ordered Cd0.25Zn0.75S [#31] by MS0 => calculated bandgap energy 2.29 eV [observed: Cd0.25Zn0.75S (alloy, P63mc): band gap 3.2 eV (film, optical absorption)]
Na3N [Pm-3m], neutral Na vacancy, 32-atom cell, N-rich by r2SCAN meta-GGA => formation energy 2.18 eV